Task: estimate the r²SCAN+D3(BJ) result for Re₃S₃Se₂Te (space group Cm).
Answer: mass per unit volume 8.710 g/cm³, mean nearest-neighbor separation 2.439 Å, a 17.32 Å, length of lattice vector b 3.219 Å, c-axis lattice parameter 6.662 Å and lattice parameter β (conventional cell) 105.2 deg

Task: estimate the r2SCAN result for AgCd₂GaSe₄ (space group I4̄2m).
Answer: mass per unit volume 5.555 g/cm³, mean nearest-neighbor separation 2.509 Å, a 6.082 Å, c-axis lattice parameter 11.61 Å and average Ga-site bond length (4 nearest neighbors) 2.420 Å
Measurements on AgCd2GaSe4 (orthorhombic wurtzite superstructure) find a density of 5.763 g/cm³ (calculated from lattice parameters).

Task: estimate the r2SCAN result for TiNbSiC (space group P3̄m1).
Answer: mass per unit volume 5.602 g/cm³, mean nearest-neighbor separation 2.289 Å, a 3.114 Å, c-axis lattice parameter 12.77 Å and average Si-site bond length (12 nearest neighbors) 2.898 Å

Task: estimate the r2SCAN result for LaCuBN (space group P4/nmm).
Answer: mass per unit volume 6.935 g/cm³, mean nearest-neighbor separation 1.919 Å, a 3.725 Å and average Cu-site bond length (4 nearest neighbors) 2.268 Å

Task: estimate the PBEsol result for Mn₄FeNi₃ (space group Fmm2) (remark: doubtful).
Answer: mass per unit volume 9.138 g/cm³, mean nearest-neighbor separation 2.399 Å, a 4.900 Å, length of lattice vector b 7.814 Å, c-axis lattice parameter 8.575 Å and average distance d_avg from Fe to the 12 nearest atoms 2.433 Å

Q: What does HSE06 give for SrAg₂O₂ (space group I4₁/amd)?
A: The mass per unit volume is 6.545 g/cm³, the mean nearest-neighbor separation is 2.149 Å, the a is 5.697 Å, the c-axis lattice parameter is 10.48 Å and the average Ag-site bond length (2 nearest neighbors) is 2.083 Å.

Task: estimate the r2SCAN result for Ra₂ZnSeO₆ (space group Fm3̄m).
Answer: mass per unit volume 8.560 g/cm³, mean nearest-neighbor separation 2.096 Å, a 8.130 Å and average Se-site bond length (6 nearest neighbors) 1.856 Å

Task: estimate the r2SCAN result for ZrMo₃B₄ (space group Pmm2).
Answer: mass per unit volume 7.964 g/cm³, mean nearest-neighbor separation 2.097 Å, a 3.120 Å, length of lattice vector b 3.219 Å, c-axis lattice parameter 8.768 Å and mean distance between the Mo site and its first-shell neighbors 2.362 Å

Q: What does r2SCAN give for Li₂BaSbP (space group I4mm)?
A: The mass per unit volume is 4.289 g/cm³, the mean nearest-neighbor separation is 2.799 Å, the a is 4.631 Å, the c-axis lattice parameter is 10.97 Å and the average Sb-site bond length (5 nearest neighbors) is 2.753 Å.

Task: estimate the PBEsol result for BaAg₂As₄ (space group Fddd).
Answer: mass per unit volume 6.525 g/cm³, mean nearest-neighbor separation 2.616 Å, a 6.992 Å, length of lattice vector b 8.563 Å, c-axis lattice parameter 22.20 Å and average As-site bond length (3 nearest neighbors) 2.480 Å

Q: What does r2SCAN give for VSe (space group P-6m2)?
A: The mass per unit volume is 6.981 g/cm³, the mean nearest-neighbor separation is 2.510 Å, the a is 3.314 Å, the c-axis lattice parameter is 3.249 Å and the average V-site bond length (6 nearest neighbors) is 2.510 Å.

Q: What does r2SCAN give for ordered PbGe₀.₂₅Sn₀.₇₅ (space group Cm)?
A: The mass per unit volume is 7.074 g/cm³, the mean nearest-neighbor separation is 2.808 Å, the a is 9.426 Å, the length of lattice vector b is 9.438 Å, the c-axis lattice parameter is 6.636 Å and the lattice parameter β (conventional cell) is 90.30 deg.

Task: estimate the r2SCAN result for Pd5SnAs (space group P4/mmm).
Answer: mass per unit volume 10.60 g/cm³, mean nearest-neighbor separation 2.604 Å, a 4.029 Å, c-axis lattice parameter 7.006 Å and average Sn-site bond length (12 nearest neighbors) 2.847 Å

Q: What does r2SCAN give for Zn3CdO4 (space group P-43m)?
A: The mass per unit volume is 5.987 g/cm³, the mean nearest-neighbor separation is 2.012 Å, the a is 4.693 Å, the average distance d_avg from Zn to the 4 nearest atoms is 1.988 Å and the average distance d_avg from Cd to the 4 nearest atoms is 2.177 Å.

Task: estimate the r2SCAN result for CuTl3Sb2Te2 (space group P-4m2).
Answer: mass per unit volume 7.072 g/cm³, mean nearest-neighbor separation 2.780 Å, a 4.624 Å, c-axis lattice parameter 12.91 Å and average Tl-site bond length (4 nearest neighbors) 2.894 Å

Q: What does r2SCAN give for Pd2Ga2Al (space group P-3m1)?
A: The mass per unit volume is 7.864 g/cm³, the mean nearest-neighbor separation is 2.534 Å, the a is 4.233 Å, the c-axis lattice parameter is 5.162 Å and the average Pd-site bond length (11 nearest neighbors) is 2.687 Å.

Q: What does HSE06 give for SnLa2TiO6 (space group P21/c)?
A: The mass per unit volume is 6.276 g/cm³, the mean nearest-neighbor separation is 2.093 Å, the a is 5.663 Å, the length of lattice vector b is 6.064 Å, the c-axis lattice parameter is 10.05 Å and the lattice parameter β (conventional cell) is 124.0 deg.

Task: estimate the r2SCAN result for LaCuSb₂ (space group P4/nmm).
Answer: mass per unit volume 7.362 g/cm³, mean nearest-neighbor separation 2.921 Å, a 4.360 Å, c-axis lattice parameter 10.59 Å and average Cu-site bond length (4 nearest neighbors) 2.660 Å
In the lab, it shows a = 4.367, c = 10.373 Å (295 K, powder XRD with Si standard).

Q: What does r2SCAN give for Na2PdO2 (space group Cmc21)?
A: The mass per unit volume is 4.753 g/cm³, the mean nearest-neighbor separation is 2.150 Å, the a is 3.024 Å, the length of lattice vector b is 10.23 Å, the c-axis lattice parameter is 8.329 Å and the mean distance between the Na site and its first-shell neighbors is 2.327 Å.
Measurements on Na2PdO2 (orthorhombic) find a density of 4.6 g/cm³ (X-ray density, X-ray diffraction).

Task: estimate the r2SCAN result for Cs₂SrZn₂SeS₃ (space group Cm).
Answer: mass per unit volume 4.193 g/cm³, mean nearest-neighbor separation 2.669 Å, a 16.14 Å, length of lattice vector b 4.158 Å, c-axis lattice parameter 8.266 Å and lattice parameter β (conventional cell) 109.8 deg

Q: What does r2SCAN give for Ti₃Co₂Ag₃ (space group P6̄2m)?
A: The mass per unit volume is 8.111 g/cm³, the mean nearest-neighbor separation is 2.600 Å, the a is 6.934 Å, the c-axis lattice parameter is 2.877 Å and the average Ag-site bond length (12 nearest neighbors) is 2.841 Å.

Q: What does HSE06 give for Sr4SnS5 (space group R-3m)?
A: The mass per unit volume is 3.864 g/cm³, the mean nearest-neighbor separation is 2.998 Å, the a is 4.246 Å, the c-axis lattice parameter is 51.98 Å and the average S-site bond length (6 nearest neighbors) is 3.002 Å.

Task: estimate the HSE06 result for CaMgAsH (space group P4/nmm).
Answer: mass per unit volume 3.158 g/cm³, mean nearest-neighbor separation 2.503 Å, a 4.165 Å, c-axis lattice parameter 8.505 Å and average As-site bond length (4 nearest neighbors) 2.650 Å

Task: estimate the r2SCAN result for Sr2Sc3InO8 (space group Cm).
Answer: mass per unit volume 5.127 g/cm³, mean nearest-neighbor separation 2.154 Å, a 10.50 Å, length of lattice vector b 3.203 Å, c-axis lattice parameter 10.65 Å and lattice parameter β (conventional cell) 90.20 deg

Task: estimate the r2SCAN result for K₂AgTlI₄ (space group P2/m).
Answer: mass per unit volume 4.607 g/cm³, mean nearest-neighbor separation 3.243 Å, a 8.260 Å, length of lattice vector b 4.919 Å, c-axis lattice parameter 8.440 Å and lattice parameter β (conventional cell) 109.3 deg

Q: What does PBEsol give for In₃Ga₂P₃Bi₂ (space group R3m)?
A: The mass per unit volume is 6.109 g/cm³, the mean nearest-neighbor separation is 2.583 Å, the a is 3.902 Å, the c-axis lattice parameter is 61.53 Å and the average Bi-site bond length (4 nearest neighbors) is 3.130 Å.

Q: What does r2SCAN give for Pb₃SeO₄I₂ (space group Amm2)?
A: The mass per unit volume is 7.615 g/cm³, the mean nearest-neighbor separation is 2.378 Å, the a is 5.642 Å, the length of lattice vector b is 5.671 Å, the c-axis lattice parameter is 13.88 Å and the average Se-site bond length (4 nearest neighbors) is 1.879 Å.

Q: What does r2SCAN give for Zn₄GaSn (space group Pmmm)?
A: The mass per unit volume is 7.241 g/cm³, the mean nearest-neighbor separation is 2.731 Å, the a is 2.921 Å, the length of lattice vector b is 3.940 Å, the c-axis lattice parameter is 8.965 Å and the average Sn-site bond length (12 nearest neighbors) is 3.045 Å.

Task: estimate the r2SCAN result for HgMg₃Te₃Se (space group R3m).
Answer: mass per unit volume 4.729 g/cm³, mean nearest-neighbor separation 2.689 Å, a 9.016 Å, c-axis lattice parameter 11.00 Å, average distance d_avg from Se to the 4 nearest atoms 2.659 Å and average distance d_avg from Te to the 4 nearest atoms 2.799 Å

Task: estimate the r2SCAN result for BeMg₂CdTe₄ (space group Cm).
Answer: mass per unit volume 4.542 g/cm³, mean nearest-neighbor separation 2.632 Å, a 14.77 Å, length of lattice vector b 4.408 Å, c-axis lattice parameter 7.746 Å and lattice parameter β (conventional cell) 99.37 deg

Task: estimate the r2SCAN result for Zr₆FeIn₂ (space group P6̄2m).
Answer: mass per unit volume 7.146 g/cm³, mean nearest-neighbor separation 2.836 Å, a 8.121 Å, c-axis lattice parameter 3.388 Å and average Fe-site bond length (6 nearest neighbors) 2.582 Å

Q: What does rVV10 give for Sb₃GaSe₃STe₂ (space group Cm)?
A: The mass per unit volume is 5.416 g/cm³, the mean nearest-neighbor separation is 2.700 Å, the a is 19.92 Å, the length of lattice vector b is 4.154 Å, the c-axis lattice parameter is 7.117 Å and the lattice parameter β (conventional cell) is 93.09 deg.